First-principles data

We ran r2SCAN on IrGe (space group Pnma, #62) and found that its density of states N(E) averaged over approximately EF ± 0.4 eV is 0.485 states/eV per atom and its ω_max(Γ) of the simulation cell is 263.6 cm^-1.
We ran PBEsol on LiNi2P2 (space group Fmmm) and found that its density of states N(E) averaged over approximately EF ± 0.4 eV is 0.500 states/eV per atom.
We ran PBEsol on Ge₆SiC (space group Pm, #6) and found that its density of states N(E) averaged over approximately EF ± 0.4 eV is 0.156 states/eV per atom.
When ZrScFePd (space group I4/mmm) is calculated with r²SCAN+SOC, the density of states N(E) averaged over approximately EF ± 0.4 eV is 0.679 states/eV per atom, the maximum spin magnetic moment on a single atom is 1.753 μB and the maximum absolute local orbital moment is 0.027 μB.
We ran r2SCAN on Sc₆Si₂TeSe₃ (space group C2, #5) and found that its density of states N(E) averaged over approximately EF ± 0.4 eV is 0.362 states/eV per atom, its ω_max(Γ) of the simulation cell is 355.1 cm^-1 and its enthalpy of mixing ΔH_mix from the Immm end members Sc₃SiSe₂ and Sc₃SiTe₂ is 13.19 meV/atom.
We ran SG4 on Zn₄Pd₂La₃Ca (space group C2, #5) and found that its density of states N(E) averaged over approximately EF ± 0.4 eV is 0.653 states/eV per atom and its enthalpy of mixing ΔH_mix from the Immm end members Ca₂PdZn₂ and La₂PdZn₂ is 6.727 meV/atom.
When Al₃BP₃Sb (space group Pmm2, #25) is calculated with BEEF-vdW, the density of states N(E) averaged over approximately EF ± 0.4 eV is 0.088 states/eV per atom.
When Al₅Sb₃O₃ (space group Pmm2, #25) is calculated with SOGGA, the density of states N(E) averaged over approximately EF ± 0.4 eV is 0.147 states/eV per atom.
We ran r2SCAN on La₃PSe₂ (space group C2/m, #12) and found that its density of states N(E) averaged over approximately EF ± 0.4 eV is 0.468 states/eV per atom.
When 4Ha-TaSe₂ (-3% (0001) biaxial strain) is calculated with mBEEF, the density of states N(E) averaged over approximately EF ± 0.4 eV is 0.615 states/eV per atom.
Experiment gives V2MnO4 (Fd-3m) an ordered moment of 4.2 μB (for Mn, roughly, at 5 K, by neutron diffraction, on a powder). When cubic V₂MnO₄ (constrained to the ZnV₂O₄ lattice) is calculated with r2SCAN, the density of states N(E) averaged over approximately EF ± 0.4 eV is 0.563 states/eV per atom, the electron spin polarization in an energy window around EF is 97.78 % and the maximum spin magnetic moment on a single atom is 4.091 μB.
When Sn₂InNi₃ (space group Cmmm, #65) is calculated with rMS-RPBEl, the density of states N(E) averaged over approximately EF ± 0.4 eV is 0.413 states/eV per atom.
When Co4Al5Si3 (space group P-43m) is calculated with LDA, the density of states N(E) averaged over approximately EF ± 0.4 eV is 0.616 states/eV per atom and the enthalpy of mixing ΔH_mix from the Fm3̄m end members CoSi₂ and CoAl₂ is -22.61 meV/atom.
We ran MGGAC on PtCoMn₂ (space group P4/mmm, #123) and found that its density of states N(E) averaged over approximately EF ± 0.4 eV is 0.604 states/eV per atom, its electron spin polarization in an energy window around EF is -29.92 % and its maximum spin magnetic moment on a single atom is 3.632 μB.
We ran rVV10 on Cu₂Ba (space group Cmmm, #65) and found that its density of states N(E) averaged over approximately EF ± 0.4 eV is 0.443 states/eV per atom.
We ran r2SCAN on PdMoSe₄ (space group P2₁/c, #14) and found that its density of states N(E) averaged over approximately EF ± 0.4 eV is 0.569 states/eV per atom, its Voigt–Reuss–Hill shear modulus is 53.91 GPa, its aggregate Young's modulus Y (VRH) is 138.4 GPa, its ω_max(Γ) of the simulation cell is 240.0 cm^-1, its Poisson's ratio from the Hill-averaged bulk and shear moduli is 0.284 and its speed of sound (longitudinal, polycrystalline) is 4.944 km s⁻¹.
When antiperovskite InSc₃N (space group Pm3̄m, #221) is calculated with r2SCAN, the density of states N(E) averaged over approximately EF ± 0.4 eV is 0.461 states/eV per atom.
We ran r2SCAN on PtMn₂W (space group P4/mmm, #123) and found that its density of states N(E) averaged over approximately EF ± 0.4 eV is 0.625 states/eV per atom, its electron spin polarization in an energy window around EF is -45.90 % and its maximum spin magnetic moment on a single atom is 2.670 μB.
We ran LDA on NbVB8 (space group C2/m) and found that its density of states N(E) averaged over approximately EF ± 0.4 eV is 0.300 states/eV per atom and its enthalpy of mixing ΔH_mix from the Immm end members VB₄ and NbB₄ is 28.84 meV/atom.
We ran HSE03 on LaMn2Ge2N (space group Cmmm) (-1% biaxial strain in the (001) plane) and found that its density of states N(E) averaged over approximately EF ± 0.4 eV is 0.420 states/eV per atom, its maximum spin magnetic moment on a single atom is 3.712 μB, its strain energy per atom is 1.766 meV/atom and its average of the two in-plane principal stresses (tension taken as positive) is -1.642 GPa.
We ran PBEsol on ZnNiSr₂N (space group P4/mmm, #123) and found that its density of states N(E) averaged over approximately EF ± 0.4 eV is 0.684 states/eV per atom.
When Ag3Cu2 (space group C2/m) is calculated with optB88-vdW, the density of states N(E) averaged over approximately EF ± 0.4 eV is 0.275 states/eV per atom.
When Ga₂Au₂ZrBa (space group Amm2, #38) is calculated with optB88-vdW, the density of states N(E) averaged over approximately EF ± 0.4 eV is 0.455 states/eV per atom.
When Ni₂CaSrSi₂ (space group P4mm, #99) is calculated with r2SCAN, the density of states N(E) averaged over approximately EF ± 0.4 eV is 0.669 states/eV per atom and the ω_max(Γ) of the simulation cell is 326.0 cm^-1.